Calculated properties

According to HSE03, a neutral missing Li atom in a sheet of LiSnBr$_{3}$ (20-atom cell) (remark: doubtful) has an electron affinity (EA) of 5.9 eV.
At the DFT (LDA) level, a (110) film of ScCuSe$_{2}$ (about 11 Å thick (on the ordered crystal's own axes)) shows an ionisation energy of 5.4 eV.
According to HISS, the (010) surface of SnSi8C (Cm) (7.4 Å film) has an electron affinity (EA) of 5.0 eV.
According to DFT-PBEsol, substitutional S on the O site (next to 1 Zn) in Sr$_{2}$CoZnO$_{2}$Se$_{2}$ (Cm) (1 in 8) has a calculated max. energy gap near E$_{F}$ of 0.292 eV and a calculated gap between the highest occupied and lowest unoccupied levels of 0.292 eV.
According to rev-vdW-DF2, ScPdSi (P31m) has an electronic density of states near the Fermi level (within about 0.4 eV) of 0.546 states/eV per atom.
At the DFT (LDA) level, GaAl$_{4}$N$_{5}$(100) surface (I$\bar{4}$) (7.0 Å film) (remark: doubtful: it includes the strain energy of another functional's geometry) shows a surface energy γ of 4.3 J/m2.
According to DFT-PBEsol, V substituting for Ti (5-fold site) in Ti3SiO8 (Cm) (1 in 9) (remark: doubtful) has a calculated max. energy gap near E$_{F}$ of 2.013 eV.
According to optB86b-vdW+U, CsFeI$_{3}$ (C2/m) has a highest spin moment of any atom of 3.572 Bohr magnetons.
According to DFT-r2SCAN, Bi$_{2}$InS$_{4}$Cl (C2/m) has an a-axis length of 12.54 Å, a cell length b of 3.916 Å, a lattice parameter c of 8.851 Å, a crystallographic density D$_{x}$ of 5.969 g/cm^3, an average nearest-neighbor distance ⟨d$_{NN}$⟩ of 2.699 Å and a ∠(a, c) of the conventional cell of 116.9 degrees.
According to PET-OMAD-S (machine-learned potential), a neutral N vacancy (site 1 of 4) in Ti5NbC2N4 (P3m1) (48-atom cell, from the pure elements) has an E$_{form}$ of 2.3 eV.
According to DFT-PBEsol, substitutional Se on the P site in BaScP$_{2}$O$_{8}$ (P$\bar{3}$m1) (1 in 6) has a substitutional energy of 4.6 eV.
According to rVV10, substitutional I on the Se site (site 6 of 6) in Hf$_{4}$SSe$_{6}$Te (P3m1) (1 in 24) has an electronic density of states near the Fermi level (within about 0.4 eV) of 0.237 states/eV per atom.
At the vdW-DF2 level, a sheet of Zr$_{2}$Sn$_{2}$S$_{7}$Se (Pm) (1 layer) (remark: doubtful) shows an ionisation energy of 6.8 eV.
According to HISS, ZrIn$_{2}$Al(100) surface (I4/mmm) (10.3 Å film) (remark: doubtful: it includes the strain energy of another functional's geometry) has a surface energy γ of 1.5 J/m2.
At the DFT-PBEsol level, substitutional Br on the Se site in a sheet of WMoS$_{3}$Se (1 in 6) (remark: doubtful) shows a substitutional energy of 1.3 eV.
According to HISS, Ti$_{2}$Ta$_{5}$Nb (I4/mmm) has an electronic density of states near the Fermi level (within about 0.4 eV) of 1.183 states/eV per atom.
According to r2SCAN+SOC, the (010) surface of InGaTe3 (Cc) (19.2 Å film) has an ionisation energy of 5.3 eV.
According to DFT (LDA), a neutral missing Sb atom (6-fold site) in BiSbSTe$_{2}$ (P1) (30-atom cell, from the pure elements) (remark: doubtful: it includes the strain energy of another functional's geometry) has an E$_{form}$ of 2.2 eV.
At the DFT-r2SCAN level, the (110) surface of TaPt8 (I4/mmm) (11.8 Å film) shows an electronic density of states near the Fermi level (within about 0.2 eV) of 0.943 states/eV per atom.
According to r2SCAN+rVV10, Cl4 Ga1 O1 Ta1 (C2, monoclinic) has an average interlayer distance d of 5.830 Å.
According to DFT (LDA), Sr$_{3}$PtPd$_{8}$ (C2/m) has an electronic density of states near the Fermi level (within about 0.4 eV) of 0.642 states/eV per atom.
At the DFT (LDA) level, BeZnSn$_{2}$As$_{4}$ (I$\bar{4}$) (remark: doubtful: the gap is so narrow that the bands may be inverted) shows a CBM effective mass of 0.02 m0.
At the DFT-PBEsol level, a neutral Sr vacancy in SrBeAsH (P4/nmm) (32-atom cell, from the pure elements) shows an E$_{form}$ of 5.2 eV.
At the DFT (LDA) level, Heusler VCo$_{2}$Ga shows a magnetization M of 0.5 μB/atom. As measured, it has a saturation moment per atom of 0.4825 μB (L2_1 cubic full Heusler, 0 K, vibrating sample magnetometry).
At the DFT-r2SCAN level, a neutral missing As atom in In$_{4}$AsSb$_{3}$ (I$\bar{4}$2m) (32-atom cell, from the pure elements) (remark: doubtful) shows an E$_{form}$ of 2.6 eV.
According to SOGGA, a sheet of PbZnSeTe (P3m1) (1 layer) has a m$_{h}$* (harmonic average over directions) of 0.175 m0.
At the DFT (LDA) level, a neutral missing Si atom in BaAl$_{2}$Si$_{2}$ (I4/mmm) (25-atom cell, from the pure elements) (remark: doubtful: it includes the strain energy of another functional's geometry) shows an E$_{form}$ of 1.2 eV.
At the PBEsol+DMFT level, a neutral Ni-on-Pt antisite in CaNiPt$_{3}$O$_{8}$ (R$\bar{3}$m) (26-atom cell) shows a largest local d moment surviving at long times in the paramagnet of 1.895 Bohr magnetons and a largest instantaneous d-electron local moment of 1.923 Bohr magnetons.
According to rVV10, a neutral Sn interstitial in Sn2HfSiO6 (R3) (40-atom cell) has a greatest distance moved by any host atom of 0.262 Å.
At the DFT (LDA) level, Ba$_{2}$SrIn$_{2}$As$_{4}$(010) surface (C2/m) (6.5 Å film) (remark: doubtful: it includes the strain energy of another functional's geometry) shows a surface energy γ of 0.8 J/m2.
At the DFT-HSE06 level, Sc$_{6}$BiSe$_{3}$(100) surface (P2$_{1}$/m) (10.0 Å film) shows a work function Φ of 3.0 eV.
At the r2SCAN+SOC level, Ag$_{5}$Al (P$\bar{3}$m1) shows an electronic density of states near the Fermi level (within about 0.2 eV) of 0.254 states/eV per atom.